Computed values

1. Mn2IrNi in C2/m: DFT-PBEsol density of states N(E) averaged over approximately E_F ± 0.4 eV 1.144 states/eV per atom, maximum site-projected spin moment 2.316 μB
2. Al4C2TeSe in R3m: DFT-PBEsol density of states N(E) averaged over approximately E_F ± 0.4 eV 0.102 states/eV per atom
3. Sr3Ir2O7 in Ccce, +2% uniaxial strain along [100], other dimensions held: DFT (r2SCAN) (remark: doubtful) density of states N(E) averaged over approximately E_F ± 0.4 eV 0.520 states/eV per atom, strain energy 3.169 meV atom⁻¹
4. zirconium ditelluride (ZrTe2) in P6_3/mmc: r²SCAN+rVV10 density of states N(E) averaged over approximately E_F ± 0.4 eV 0.292 states/eV per atom, E − E(Cmce) 103.5 meV atom⁻¹
5. HfZrCN in Cm, -0.8% [100] uniaxial strain: vdW-DF-cx density of states N(E) averaged over approximately E_F ± 0.4 eV 0.228 states/eV per atom
6. NbW3O8 in Cm: DFT (r2SCAN) density of states N(E) averaged over approximately E_F ± 0.4 eV 0.292 states/eV per atom
7. Li2NbSe2 in P-4m2, P-4m2 order with 67% unlike pairs: rev-vdW-DF2 density of states N(E) averaged over approximately E_F ± 0.4 eV 0.916 states/eV per atom
8. NbMoCSi in Pmm2: DFT (r2SCAN) density of states N(E) averaged over approximately E_F ± 0.4 eV 0.589 states/eV per atom, energy relative to the P3m1 ordering with 14% unlike pairs 7.690 meV atom⁻¹
9. ordered MoVS3.5Se0.5 in Pm, -2% [001] uniaxial strain: DFT (LDA) density of states N(E) averaged over approximately E_F ± 0.4 eV 0.409 states/eV per atom, maximum site-projected spin moment 0.000 μB, spin polarization ratio near the Fermi energy -15.85 %
10. Hf8C3N3 in Cm, Cm order with 67% unlike pairs: DFT-PBEsol density of states N(E) averaged over approximately E_F ± 0.4 eV 0.422 states/eV per atom, energy relative to the C2/m ordering with 33% unlike pairs -18.27 meV atom⁻¹
11. Cr5B2Si in I4/mcm, constrained to the V5B2Si lattice: MS2 density of states N(E) averaged over approximately E_F ± 0.4 eV 0.949 states/eV per atom
12. ScMn6Sn6 in P6/mmm: DFT (LDA) density of states N(E) averaged over approximately E_F ± 0.4 eV 0.679 states/eV per atom, spin polarization ratio near the Fermi energy -6.11 %, maximum site-projected spin moment 2.180 μB; vs measured: ordered moment = 2.15 μB (powder, for Mn, 2 K, neutron diffraction)
13. TiTaWVC2 in Pm: DFT (r2SCAN) density of states N(E) averaged over approximately E_F ± 0.4 eV 0.396 states/eV per atom
14. HfTa2C3 in P2/m: optB88-vdW density of states N(E) averaged over approximately E_F ± 0.4 eV 0.283 states/eV per atom
15. PtTiMo2Te8 in Pmm2: rVV10 density of states N(E) averaged over approximately E_F ± 0.4 eV 0.660 states/eV per atom
16. Co3Ag3Sn2 in R3m, magnetic moments reversed on every other (10-10) plane: DFT-PBE density of states N(E) averaged over approximately E_F ± 0.4 eV 0.977 states/eV per atom, maximum site-projected spin moment 1.488 μB, energy relative to the ferromagnetically initialized state -8.68 meV per Co atom
17. GeS2 in Pa-3, on the lattice of SnS2: DFT-PBEsol density of states N(E) averaged over approximately E_F ± 0.4 eV 0.651 states/eV per atom
18. ZrTi6N7 in R-3m, -0.75% uniaxial strain along [1-100]: DFT-PBE density of states N(E) averaged over approximately E_F ± 0.4 eV 0.417 states/eV per atom, strain energy 0.717 meV atom⁻¹, σ (uniaxial, tension positive) -3.036 GPa
19. Co2RhNiP2 in P-62m, at p = 5 GPa: DFT-PBE (remark: doubtful) density of states N(E) averaged over approximately E_F ± 0.4 eV 0.789 states/eV per atom, spin polarization ratio near the Fermi energy -30.52 %
20. ZrMoN2 in Pnnm: optB88-vdW density of states N(E) averaged over approximately E_F ± 0.4 eV 0.449 states/eV per atom
21. W3ReS2Se6 in Pm: PBE+D3(BJ) density of states N(E) averaged over approximately E_F ± 0.4 eV 0.224 states/eV per atom
22. VW2MoSi8 in P4/mmm: DFT-PBE density of states N(E) averaged over approximately E_F ± 0.4 eV 0.230 states/eV per atom
23. Ti2NbCN2 in Amm2, (100)-plane biaxial strain: -0.5%: r²SCAN+rVV10 density of states N(E) averaged over approximately E_F ± 0.4 eV 0.363 states/eV per atom
24. TaVO5 in Cmmm, constrained to the TaNbO5 lattice: r²SCAN+rVV10 density of states N(E) averaged over approximately E_F ± 0.4 eV 0.142 states/eV per atom